First-principles data

ordered InAs0.4Sb0.6 (R3m, no. 160); DFT-PBEsol (remark: doubtful); lattice thermal conductivity in the c direction at room temperature 7.481 W/m·K
WTe2 (tungsten ditelluride) (R3m, no. 160); rVV10 (remark: doubtful); lattice thermal conductivity in the c direction at room temperature 1.994 W/m·K
ordered Cd0.125Zn0.875Te (P3m1, no. 156); DFT-r2SCAN (remark: doubtful); lattice thermal conductivity in the c direction at room temperature 5.989 W/m·K
ordered Mg0.25Hg0.25Zn0.5S (R3m, no. 160); DFT-PBEsol (remark: doubtful: two programs disagree under PBEsol); lattice thermal conductivity in the c direction at room temperature 0.673 W/m·K
Mg3CdZn2S6 (P3m1); DFT-PBEsol (remark: doubtful); lattice thermal conductivity in the c direction at room temperature 4.106 W/m·K
ZnGa2GeN4 (I-42m, no. 121), (001) plane strained biaxially by +4.5%; DFT-PBEsol (remark: doubtful: two programs disagree under PBEsol); lattice thermal conductivity in the c direction at room temperature 56.93 W/m·K
2H-tungsten diselenide; rVV10 (remark: doubtful); lattice thermal conductivity in the c direction at room temperature 2.793 W/m·K; vs lab value: thermal conductivity 2.45 W/(m K) (along c, 295 K, time-domain thermoreflectance)
AlB2As3 (I-4m2, no. 119); DFT-PBEsol (remark: doubtful: two programs disagree under PBEsol); lattice thermal conductivity in the c direction at room temperature 54.88 W/m·K
KInO2 (P63/mmc); DFT-PBEsol (remark: doubtful: two programs disagree under PBEsol); lattice thermal conductivity in the c direction at room temperature 5.008 W/m·K
ordered Sn0.125Si0.875 (P3m1, no. 156); DFT-r2SCAN (remark: doubtful); lattice thermal conductivity in the c direction at room temperature 20.40 W/m·K
Mg3Sb2 (magnesium antimonide) (P-3m1, no. 164), +1% [0001] uniaxial strain; DFT-PBEsol (remark: doubtful); lattice thermal conductivity in the c direction at room temperature 1.854 W/m·K; vs lab value: unstrained Mg3Sb2 (P-3m1): thermal conductivity 1.4 W/(m K) (300 K)
PbGe2Si7 (R3m, no. 160); DFT-PBEsol (remark: doubtful; metallic, and in good metals electrons carry most of the heat; the lattice part leaves out scattering by electrons, so may be too high); lattice thermal conductivity in the c direction at room temperature 1.900 W/m·K
GeSi2 (I4_1/amd, no. 141), -2% [100] uniaxial strain; DFT-PBEsol (remark: doubtful: two programs disagree under PBEsol); lattice thermal conductivity in the c direction at room temperature 44.12 W/m·K
chalcopyrite copper indium diselenide; DFT-PBEsol (remark: doubtful); lattice thermal conductivity in the c direction at room temperature 7.568 W/m·K; vs lab value: thermal conductivity 3.7 W/(m K) (298 K)
ordered InP0.6Sb0.4 (R3m, no. 160); DFT-r2SCAN (remark: doubtful); lattice thermal conductivity in the c direction at room temperature 8.833 W/m·K
Sc2In2Al3N7 (R3m); DFT-r2SCAN (remark: doubtful); lattice thermal conductivity in the c direction at room temperature 6.551 W/m·K